Calculated properties

The (111) surface plane of bcc In (5.5 Å film) was studied in PBE+D3(BJ) (remark: doubtful: it includes the strain energy of another functional's geometry), where its surface energy σ equals 0.55 J m-2. Experimentally, In (phase not stated) has a mean surface energy of 0.674 J/m² (high temperature, printed temperature unit doubtful). The (11-20) surface plane of ordered ZnSe0.4Te0.6 (R3m) (4.3 Å film) was studied in WC, where its calculated lowest direct bandgap equals 2.734 eV. Within DFT (PBE), the (110) surface plane of MnP-type MoAs (Pnma) (8.9 Å film) is found to have a vacuum work function of 4.52 eV. Within SevenNet-l3i5 (machine-learned potential), Ta3Hf3Sb2 (Pmm2) is found to have a G_H of 50.86 GPa, a Young's modulus (Voigt–Reuss–Hill average) of 137.1 GPa and a highest zone-center phonon frequency of the computed cell of 178.0 cm^-1. The (11-20) surface plane of CaCdAsBr (P-6m2) (7.2 Å film) was studied in PBE+D3(BJ), where its electron affinity equals 2.76 eV. The Pb_Bi defect in a sheet of GeBiInTe4 (under +1% of biaxial strain in its plane, 1 in 4) was studied in DFT-LDA (remark: doubtful: the moment doesn't fit the electron count, so bands are partly filled on this k-mesh), where its calculated width of the largest electronic gap close to E_F equals 0.381 eV and its calculated energy of the lowest unoccupied state relative to the highest occupied state equals 0.000 eV. Within DFT (PBE), the (001) surface of rock-salt TiN (Fm-3m) (4.2 Å film) (remark: doubtful: it includes the strain energy of another functional's geometry) is found to have a surface energy σ of 1.26 J m-2. Within DFT (PBEsol), ordered In0.5Ga0.5AlO3 (Cm) is found to have a ΔH_f of -2.41 eV per atom. A (001) surface slab of NiSi (about 11 Å thick, with Al for the outermost Si) was studied in DFT (PBE), where its vacuum work function equals 3.96 eV. Within PBE+D3(BJ), the neutral H_i defect in ordered GaTe0.5Se0.5 (P-6m2) (32-atom cell, from the pure elements) (remark: doubtful) is found to have a formation energy of 1.43 eV. RuPd2NiSi8 (Cm) was studied in DFT (PBE), where its ΔH_f equals -0.24 eV per atom. Within DFT (PBEsol), the (0001) surface of rhombohedral Sb (R-3m) (7.4 Å film) (remark: doubtful) is found to have a N(E) within ~0.2 eV of E_F of 0.089 states/eV per atom. GaAlS3 (Cm) was studied in GW (G0W0@PBEsol), where its calculated energy gap equals 2.37 eV. Within DFT (PBE), Ta2Nb4N3 (C2/m) is found to have a N(E) within ~0.4 eV of E_F of 0.415 states/eV per atom and a mixing enthalpy with respect to P-31m Nb2N and P-31m Ta2N of -4.317 meV atom⁻¹. Sr2AsH (P4/mmm) (under -1% of biaxial strain in the (001) plane (on the ordered crystal's own axes)) was studied in DFT (PBE), where its N(E) within ~0.4 eV of E_F equals 0.045 states/eV per atom. Within DFT (PBEsol), Mg3P2 (Pn-3m) is found to have a volume per atom of 21.4 Å^3/atom. As measured, it has a volume of 20.75 Å³/atom (diffraction). The (001) surface plane of Ag2CuAl2 (Immm) (6.8 Å film) was studied in revPBE+D3(BJ) (remark: doubtful: it includes the strain energy of another functional's geometry), where its surface energy σ equals 2.02 J m-2. Within PBE+D3(BJ), In3Al3P3Sb2As (Pmm2) is found to have a N(E) within ~0.4 eV of E_F of 0.044 states/eV per atom. The (110) surface plane of anatase (TiO2) (4.0 Å film) was studied in HSE06 hybrid DFT, where its electron affinity equals 3.50 eV. Experimentally, TiO2 (anatase, I41/amd) has an electron affinity of 4.1 eV (conduction band minimum relative to vacuum). fergusonite YNbO4 was studied in HSE06@PBE, where its calculated lowest direct bandgap equals 5.753 eV. In the lab, it shows a band gap of 4.55 eV (monoclinic fergusonite, powder, UV-vis diffuse reflectance). A (001) surface slab of ZnP2 (about 14 Å thick, with Sb for the outermost P) was studied in PBE0@PBE, where its electron affinity equals 2.58 eV. Within HSE06 hybrid DFT, ordered Hf0.5Ti0.5O2 (Pmn2_1) is found to have a calculated lowest direct bandgap of 5.130 eV. The (11-20) surface plane of NiAl3 (R-3m) (5.7 Å film) was studied in DFT (PBE), where its surface energy σ equals 1.22 J m-2. ordered Al0.25In0.75P (P-43m) was studied in SevenNet-0 (machine-learned potential), where its ΔH_f equals -0.32 eV per atom. Within MACE-MPA-0 (machine-learned potential), Ti substituting for Nb (site 2 of 2) in NaLiNb2O6 (R3) (1 in 8) is found to have a ΔE_sub of 0.64 eV. Within HSE06@PBE, a sheet of ZrMo2O8 (P-3m1) (2 layers) is found to have an electron affinity of 4.96 eV. Within HSEsol, a 2D form of WSSe (R3m) (1 layer) is found to have a calculated energy gap of 2.30 eV. Experiment gives WSSe (R3m) an optical gap of 1.77 eV (film, 1 layer, 295 K, micro-photoluminescence peak). GaAlO3 (Pmn2_1) was studied in DFT (PBE) (remark: doubtful: it includes the strain energy of another functional's geometry), where its ΔH_f equals -2.20 eV per atom. Within r²SCAN+D3(BJ), the As_Se defect (site 4 of 4) in TaWSe4 (P-3m1) (1 in 24) is found to have a N(E) within ~0.4 eV of E_F of 0.347 states/eV per atom. Within r2SCAN meta-GGA, the (010) surface plane of TiVSi4 (Amm2) (5.2 Å film) is found to have a N(E) within ~0.2 eV of E_F of 0.664 states/eV per atom. The (10-10) surface of Cd3MgZn2O6 (P31m) (15.2 Å film) was studied in r2SCAN meta-GGA, where its IP equals 5.82 eV. Within DFT (PBE), Hf2CN (P4/mmm) is found to have a N(E) within ~0.2 eV of E_F of 0.211 states/eV per atom and an avg. Fermi velocity v_F of 9.281 10⁵ m/s.